DFT results

Compound, Space group, System, Method, Remark, Result, measured
calcite-type GaBO3, R-3c, "neutral missing boron atom, 40-atom supercell, referenced to the pure elements", DFT (PBE), doubtful: it includes the strain energy of another functional's geometry, E_form 10.0 eV, -
L1₂-ordered AgPt3, -, -, DFT (PBEsol), -, D_calc 18.85 g/cm³; average nearest-neighbor distance 2.785 Å; lattice constant a 3.938 Å; average nearest-neighbor distance around Pt (CN = 12) 2.785 Å; average nearest-neighbor distance around Ag (CN = 12) 2.785 Å, a = 3.9 Å (AuCu3 I type (L1_2))
TaNb2C3, Immm, -, MACE-MPA-0 (machine-learned potential), -, bulk elastic modulus 351 GPa, -
WS2, P6_3/mmc, "two-dimensional (2D) nanosheet, 1-layer slab", rev-vdW-DF2, -, ionisation energy 5.9 eV, "WS2 (R3m): ionisation energy 5.74 eV (film, 1 layer)"
B2NP, P3m1, -, DFT (PBE), without LO-TO splitting, highest phonon wavenumber at q = 0 (without LO–TO splitting) 954 cm⁻¹, -
WCrO6, P4cc, -, DFT (PBEsol), -, D_calc 5.566 g/cm³; average nearest-neighbor distance 1.730 Å; lattice constant a 4.968 Å; cell length c 8.021 Å; average nearest-neighbor distance around Cr (CN = 5) 1.746 Å, -
YScN2, P4/nmm, "(100) face, t_film = 6.7 Å", HSE06 hybrid DFT, -, conduction band minimum below the vacuum level 1.9 eV, -
ZnTe, -, "(10-10) thin film, ~7 Å thick", DFT (PBEsol), -, calculated E_g^dir 1.772 eV, -